crystal & symmetry & case & method & remark & result & observed \\
\hline
Ga₆P₂As₃Sb & P-4m2, #115 & - & B3PW91 & - & computed band gap 1.55 eV & - \\
LuWO4 & P2/c & +2.4% biaxial strain in the (010) plane & HSE06 & - & computed band gap 0.00 eV & - \\
LuTaN₂O & Fmm2, #42 & - & r2SCAN & doubtful & hole mass (harmonic mean over directions) 1.034 m_e & - \\
Sn5SSe2Te2 & I4mm & - & CAM-B3LYP+SOC & doubtful & computed band gap 2.43 eV & - \\
Rh₂PdZn₃ & P4/mmm, #123 & - & r²SCAN+D3(BJ)-ATM & - & volume 13.4 Å³/atom & - \\
ZnPtPd₂ & P4/mmm, #123 & - & HSE03 & doubtful & mean Fermi velocity 4.416 10⁵ m/s & - \\
NiCoO2 & R-3m & +3.6% biaxial strain in the (0001) plane, other dimensions held & optB88-vdW & - & density of states within about 0.2 eV of the Fermi level 0.459 states/eV per atom; mean Fermi velocity 2.124 10⁵ m/s; energy relative to the unstrained cell 27.53 meV/atom; mean in-plane stress, positive in tension 12.05 GPa & - \\
body-centered cubic Mo & - & -1.5% uniaxial strain parallel to [001] & PET-MAD-S 1.6 (machine-learned potential) & - & volume 15.7 Å³/atom & unstrained Mo (Im-3m): volume 15.57 Å³/atom (diffraction) \\
MgMn₂Hg₂Te₅ & Imm2, #44 & - & PBEsol & not the ground state & shear modulus (Hill average) 11.70 GPa; Young's modulus (Hill average) 32.07 GPa; largest spin moment on one atom 4.350 μB; Poisson's ratio (Hill average) 0.371; longitudinal speed of sound in a polycrystal 3.081 km/s; transverse speed of sound in a polycrystal 1.395 km/s & - \\
ZnIn₂ & I4/mcm, #140 & lattice fixed to that of AgIn₂ & WC & - & computed band gap 0.00 eV & - \\
VIrAl₂ & P4/mmm, #123 & - & r²SCAN-L & - & volume 14.0 Å³/atom & - \\
MnTlSn & I4mm & - & LDA & - & lowest optical phonon at the zone centre (negative if imaginary) 44.78 cm⁻¹ & - \\
K₂LiAlH₆ & Fm-3m, #225 & ε_biax = +1.6% in the (001) plane & HSEsol & - & computed band gap 3.27 eV & - \\
W₂IrCu & I4/mmm, #139 & - & PBEsol & - & elastic constant C13 237.4 GPa; elastic constant C33 427.5 GPa; elastic constant C44 152.6 GPa; Poisson's ratio (Hill average) 0.368 & - \\
Nb₂CdC & P6₃/mmc, #194 & - & r2SCAN & - & volume 15.8 Å³/atom & - \\
CaGeO₂S & P4mm, #99 & - & LAK & - & volume 15.0 Å³/atom & - \\